Calculated properties

Measurements on unstrained LuBi2O4Cl (P4/mmm) find a = 3.823, c = 8.856 Å (diffraction). With GGA-PBE, we obtain for LuBi2O4Cl in P4/mmm (-0.5% biaxial strain in the (001) plane) a lattice parameter a of 3.836 Å, a c of 9.069 Å, a volumetric mass density of 8.617 g/cc, a mean nearest-neighbour (NN) spacing of 2.395 Å, a shortest bond length from Lu to its first coordination sphere of 2.340 Å and a first-shell Lu bond distance (max.) of 2.340 Å.
When unstrained NiTe2 (CdI2 type, P-3m1) is measured, the density is 7.74 g/cm³ (X-ray density, X-ray powder diffraction). When unstrained NiTe2 (melonite, cadmium iodide type, P-3m1) is measured, a = 3.869, c = 5.308 Å. With PBE+D3(BJ), we obtain for CdI2-type NiTe2 (uniaxial [0001] strain of -3%) a lattice parameter a of 3.868 Å, a c of 4.966 Å, a volumetric mass density of 8.103 g/cc, a mean nearest-neighbour (NN) spacing of 2.575 Å, a shortest bond length from Te to its first coordination sphere of 2.575 Å and a first-shell Te bond distance (max.) of 2.575 Å.
Calculations on NaLaTi2O6 in P4/mmm, #123 (+1% (110) biaxial strain) with r²SCAN yield a lattice parameter a of 3.872 Å, a c of 7.905 Å, a volumetric mass density of 4.956 g/cc, a mean nearest-neighbour (NN) spacing of 2.092 Å, a shortest bond length from Na to its first coordination sphere of 2.714 Å and a first-shell Na bond distance (max.) of 2.861 Å.
With GGA-PBEsol, we obtain for SiGe3 in P3m1, #156 (+3% (0001) biaxial strain) a lattice parameter a of 4.066 Å, a c of 19.37 Å, a volumetric mass density of 4.419 g/cc, a mean nearest-neighbour (NN) spacing of 2.447 Å, a shortest bond length from Ge to its first coordination sphere of 2.419 Å and a first-shell Ge bond distance (max.) of 2.485 Å.